Computed values

When LaPd<sub>2</sub>Ge (Pnma, No. 62) is calculated with r2SCAN, the calculated band gap is 0.00 eV.
When the TaPd<sub>5</sub>Te(001) surface (P4/mmm, No. 123) is calculated with r2SCAN (remark: on (001), next to Pd), the barrier to splitting gaseous H2S in r2SCAN is 0.49 eV, the barrier to splitting adsorbed H2S in r2SCAN is 0.65 eV, the transition-state energy for splitting H2S in r2SCAN is 0.49 eV and the energy of H2S's fragments side by side in r2SCAN is 0.23 eV.
When GdAgCd10O8S4 (P1) is calculated with r2SCAN, the shear modulus is 20 GPa and the Young's modulus is 55 GPa.
Experiment gives CuAlS2 (I-42d) a band gap of 3.46 eV. When chalcopyrite CuAlS2 (I-42d) is calculated with HSE06, the calculated least direct gap is 3.16 eV.
We ran r2SCAN+rVV10 on In2Se5 (P212121) and found that its volume is 28.5 Å³/atom.
We ran HSE06 on PbBi5O7(NO3)4F (P1) and found that its calculated band gap is 2.36 eV.
We ran r2SCAN on Y<sub>6</sub>Nb<sub>21</sub>C<sub>26</sub> (Fm-3m, No. 225) and found that its volume is 12.2 Å³/atom.
We ran HSE06+D3 on CaHg2Cd2O4(OH)Cl (P63mc) and found that its magnetic moment is 0.00 μB/atom.